According to r2SCAN meta-GGA, KTa$_{12}$N$_{16}$ [P$\bar{3}$m1, #164] has a theoretical density of 10.20 g/cm^3, a cohesive energy (E$_{coh}$) of 6.89 eV per atom and a DOS(E$_F$) of 0.363 per eV per atom.

At the HSE06 with spin-orbit coupling level, GaAl$_3$Sb$_2$As$_2$ [C2, #5] shows a calculated bandgap energy of 1.62 eV.

According to r2SCAN meta-GGA, Ca3PbSn4O12 [Pm] has a theoretical density of 6.51 g/cm^3, an energy above the convex hull of competing phases of 25 meV atom⁻¹ and a cohesive energy (E$_{coh}$) of 5.07 eV per atom.

According to HSE06 hybrid DFT, SnGeO$_2$F$_4$ [C2/m, #12] has a calculated E$_g$^dir of 4.83 eV and a calculated fundamental gap including spin–orbit effects of 4.70 eV.

According to r2SCAN meta-GGA, chromium phosphate [Imma, #74] has a volume of 11.8 A^3/atom. Experiment gives it a volume of 11.74 Å³/atom (diffraction).

At the r2SCAN meta-GGA level, the Cu$_2$ZnHfTe$_4$(101) surface [I$\bar{4}$, #82] shows a surface energy per unit area of 0.22 J/m2.

According to r2SCAN meta-GGA, the KPb$_{12}$MoS$_{14}$(3$\bar{1}$$\bar{2}$4) surface [R$\bar{3}$, #148] has an ionization potential (IP) of 4.06 eV.

According to GGA-PBEsol, Nb$_3$GaAl$_8$ [Immm, #71] has a minimum directional plasma frequency of 1.77 eV, a maximum plasma frequency over all directions of 1.83 eV, a plasma frequency ω$_p$ along a of 1.82 eV, a plasma energy along the b direction of 1.77 eV, a plasma frequency ω$_p$ along c of 1.83 eV and a square root of the Fermi-surface average of v_F² of 4.02 10⁵ m/s.

At the r²SCAN+U level, CuMnCrO$_4$ [P4$_1$22, #91] shows a calculated E$_g$^dir of 0.24 eV.

According to r²SCAN+U, the Ba$_2$CdMnO$_4$(0001) surface [P3$_1$21, #152] has an ionization potential (IP) of 3.50 eV.

At the r²SCAN+rVV10 level, InGa2AlO6 [C2/c] shows an energy of the next band above the CBM at the same k-point, relative to the CBM of 3.53 eV, a minimum energy spacing between the highest and second-highest valence bands near the band edge of 0.31 eV, a m$_h$* along the lightest direction of 0.86 m_e, a hole effective mass in the heaviest direction of 24.92 m_e, a depth of the highest opposite-spin valence state below the valence band maximum of 0.00 eV and a VB1–VB2 splitting at the VBM of 0.57 eV.

At the r2SCAN meta-GGA level, Zr$_2$AuGa [Amm2, #38] shows a modulus of rigidity (G) of 44 GPa and a Young's modulus of 118 GPa.

According to r2SCAN meta-GGA, the ScTiRu$_4$AlSi(113) surface [P4/mmm, #123] has a surface energy per unit area of 2.26 J/m2.

At the r2SCAN meta-GGA level, Ca$_3$IrIn$_5$ [P$\bar{6}$2m, #189] shows a theoretical density of 6.53 g/cm^3, an energy above the convex hull of competing phases of 51 meV atom⁻¹, a cohesive energy (E$_{coh}$) of 3.35 eV per atom and a DOS(E$_F$) of 0.63 per eV per atom.

At the r²SCAN+rVV10 level, NiIn$_8$Se$_6$ [Pnnm, #58] shows a bulk modulus B$_0$ of 35 GPa.

At the r²SCAN+U level, MnGe2O6 [P42/mnm] shows a bulk modulus B$_0$ of 251 GPa.

At the HSE06 hybrid DFT level, Cd$_{15}$Ga$_{16}$GeO$_{16}$N$_{16}$ [P1, #1] shows a calculated bandgap energy of 1.21 eV.

At the RPA on RPBE's orbitals, for r²SCAN's lowest face level, Cu$_2$NiSi [P2$_1$/m, #11] shows a RPA surface energy of 1.47 J/m2.

According to r2SCAN meta-GGA, La$_7$Cu$_6$RhO$_{21}$ [R$\bar{3}$, #148] has a highest magnetic moment on any atom of 0.82 μB, a spontaneous magnetization of 0.06 T and a magnitude of the spin polarization at the Fermi level of 49 %.

At the r2SCAN meta-GGA level, ordered Ge$_{0.125}$Si$_{0.875}$ [P6$_3$mc, #186] shows a total magnetic moment per atom of 0.00 μB/atom.

According to r²SCAN+U, CuTi11O24 [Immm] has a total magnetic moment per atom of 0.00 μB/atom.

At the r2SCAN meta-GGA level, Ag$_8$Ru$_8$O$_{27}$ [Pm, #6] shows a theoretical density of 6.82 g/cm^3, an energy above the convex hull of competing phases of 23 meV atom⁻¹, a cohesive energy (E$_{coh}$) of 4.22 eV per atom and a DOS(E$_F$) of 0.34 per eV per atom.

According to r2SCAN meta-GGA, BeSiAsP [Cc, #9] has a modulus of rigidity (G) of 70 GPa and a Young's modulus of 168 GPa.

According to HSE06 hybrid DFT, K$_{15}$Sc$_7$Ir$_8$O$_{30}$ [Cm, #8] has a calculated bandgap energy of 3.60 eV.